TaTiMo2Si4 (space group #6) by r2SCAN meta-GGA -> electron-phonon coupling constant λ 0.432, electrons' mean free path at 300 K 3.910 nm
γ-TaNO, (001)-plane biaxial strain: -0.8% by AM05 -> volume 13.2 Å³/atom [observed: unstrained TaNO (C2/m): volume 13.51 Å³/atom (diffraction)]
AuSiAs (space group #160), uniaxial strain ε = -3% along [11-20] by r2SCAN meta-GGA -> energy relative to the unstrained cell 7.029 meV/atom, uniaxial stress, positive in tension -3.411 GPa
AlCoRhNi (space group #47) by DFT (PBEsol) -> density 8.617 g/cm³, mean distance to the nearest neighbour 2.528 Å, mean distance from Co to its 12 nearest neighbours 2.566 Å, mean distance from Rh to its 12 nearest neighbours 2.566 Å
Pd2Cd3 (space group #164) by DFT (PBEsol) -> density of states within about 0.2 eV of the Fermi level 0.380 states/eV per atom
quartz (SiO2) (space group #154), uniaxial strain ε = +0.5% along [0001] by GAM -> energy relative to the unstrained cell 0.025 meV/atom, uniaxial stress, positive in tension 0.531 GPa
PdCu2Ag (space group #123) by DFT-LDA -> density of states within about 0.2 eV of the Fermi level 0.262 states/eV per atom
CuC2N2Se2 (space group #2), keeping the CuC2N2S2 lattice by HSE06+D3(BJ) -> largest spin moment on one atom 0.594 μB